First-principles data

1. stannous sulfide (SnS) (Pnma): HSE06+D3 formation energy -0.53 eV/atom [measured: formation enthalpy -100 kJ/mol]
2. trilithium phosphide (Li₃P) (Fm3̄m): r²SCAN formation energy -0.76 eV/atom